{"compound": "HfPt₃S₃Se₅", "space_group": "Pm", "method": "rev-vdW-DF2", "formation energy [eV atom⁻¹]": -0.67}
{"compound": "BaMgCu₂Al₂", "space_group": "P3̄m1", "method": "GGA-PBEsol", "lowest optical-branch frequency at the BZ center (negative for an imaginary mode) [1/cm]": 75.68}
{"compound": "IrPtCu₂", "space_group": "P4mm", "method": "vdW-DF3-opt1", "calculated electronic band gap [eV]": 0.00}
{"compound": "InBN2", "space_group": "P-4m2", "system": "at 4.5 GPa", "method": "HSE", "calculated minimum vertical band gap [eV]": 2.066}
{"compound": "Ca₂ZrMnO₆", "space_group": "Fm3̄m", "system": "on the lattice of Sr2ZrMnO6", "method": "HSE", "calculated electronic band gap [eV]": 3.38}
{"compound": "Mg₄LaY", "space_group": "F4̄3m", "system": "-1.5% biaxial strain in the (110) plane", "method": "HSE", "calculated electronic band gap [eV]": 0.00}
{"compound": "Al₄NP₂Sb", "space_group": "P4̄m2", "system": "+0.8% biaxial strain in the (110) plane", "method": "MACE-MPA-0 (machine-learned potential)", "cell volume per atom [A^3/atom]": 19.4}
{"compound": "TaPt₂", "space_group": "Cmcm", "system": "-0.75% uniaxial strain along [100]", "method": "GGA-PBEsol", "cell volume per atom [A^3/atom]": 15.9, "experiment": "unstrained TaPt2 (Cmcm): volume = 15.90 Å³/atom (diffraction)"}
{"compound": "Ga₄AlPAs₄", "space_group": "R3m", "system": "-0.75% biaxial strain in the (0001) plane", "method": "r²SCAN", "remark": "without LO-TO splitting", "maximum zone-center phonon frequency (no LO-TO splitting) [1/cm]": 439}
{"compound": "LaYTa₂O₈", "space_group": "C2", "method": "PBE0-1/3", "cell volume per atom [A^3/atom]": 12.9}
{"compound": "Ag₂InAlS₂Se₂", "space_group": "P1", "method": "HSE", "density ρ [g/cm3]": 4.869, "mean nearest-neighbour distance [Å]": 2.401, "lattice parameter a [Å]": 5.960, "unit cell dimension b [Å]": 5.961, "length of lattice vector c [Å]": 6.929, "average nearest-neighbor distance at the 4-coordinate Ag site [Å]": 2.630}
{"compound": "YRuRh₂C", "space_group": "P4/mmm", "method": "r²SCAN", "electronic DOS in a window of about ±0.2 eV centered on the Fermi energy [states/eV per atom]": 0.628}
{"compound": "CsKRbIrH₆", "space_group": "F4̄3m", "method": "HSE", "cell volume per atom [A^3/atom]": 16.9}
{"compound": "Sc4Co", "space_group": "I4/m", "system": "+0.5% biaxial strain in the (100) plane", "method": "MACE-MPA-0 (machine-learned potential)", "lowest optical-branch frequency at the BZ center (negative for an imaginary mode) [1/cm]": 96.29}
{"compound": "Mg3TaPd4", "space_group": "P4/mmm", "system": "on the lattice of Mg3HfPd4", "method": "BLYP", "calculated electronic band gap [eV]": 0.00}
{"compound": "BaCuF₄", "space_group": "P4/mbm", "method": "r²SCAN", "remark": "doubtful", "harmonic mean of the directional hole effective masses [mₑ]": 3.461}
{"compound": "titanium monoxide", "space_group": "P6̄2m", "method": "GGA-PBEsol", "remark": "doubtful", "phonon-limited basal-plane resistivity at 300 K [μΩ·cm]": 23.27, "300 K lattice-scattering resistivity along c [μΩ·cm]": 23.08, "e-ph coupling constant": 0.097, "electronic MFP λe (T = 300 K) [nm]": 21.66, "experiment": "TiO (B1, Fm-3m): resistivity = 285 μΩ cm (298 K); TiO (phase not stated): resistivity = 170 μΩ cm"}
{"compound": "RhAsSe", "space_group": "Pmn2₁", "method": "PBEsol+DMFT", "max. long-lived d moment (PM state) [Bohr magnetons]": 0.000, "largest equal-time local magnetic moment of any d shell [Bohr magnetons]": 1.178}
{"compound": "Mg4SeTe3", "space_group": "P-4m2", "method": "HSE", "calculated electronic band gap [eV]": 3.03}
{"compound": "RbKAuP", "space_group": "Ama2", "method": "MACE-MPA-0 (machine-learned potential)", "remark": "doubtful: it relaxed to a cell whose proportions differ from the given one's by over 8%; without LO-TO splitting", "maximum zone-center phonon frequency (no LO-TO splitting) [1/cm]": 291}
{"compound": "Ga₂Al₃P₃As₂", "space_group": "Imm2", "method": "DFT-LDA", "remark": "doubtful", "conduction-band effective mass [mₑ]": 0.36}
{"compound": "La₂Ag₂Al", "space_group": "Immm", "method": "DFT-LDA", "cell volume per atom [A^3/atom]": 24.1}
{"compound": "Mg₃Al", "space_group": "Fm3̄m", "method": "GGA-PBEsol", "calculated electronic band gap [eV]": 0.00}
{"compound": "PtZnAgSb", "space_group": "F-43m", "method": "GGA-PBEsol", "remark": "without LO-TO splitting", "maximum zone-center phonon frequency (no LO-TO splitting) [1/cm]": 121}